At the PBE level, CsAuF2 (space group R-3m) (remark: doubtful) shows a hole effective mass (harmonic mean over directions) of 2.203 m_0. At the WC level, a sheet of In2GaSe3 (-1% uniaxial strain along a shortest lattice vector) shows a hole effective mass (harmonic mean over directions) of 3.219 m_0. At the PBE level, Ca2HfSnO6 (space group P4/mmm) (remark: doubtful) shows a hole effective mass (harmonic mean over directions) of 1.366 m_0. According to PBEsol, strontium disilicide (space group No. 62) has a hole effective mass (harmonic mean over directions) of 0.303 m_0. Experimentally, SrSi2 (P4132) has a hole mass of 0.171 m_e (single crystal, Shubnikov-de Haas).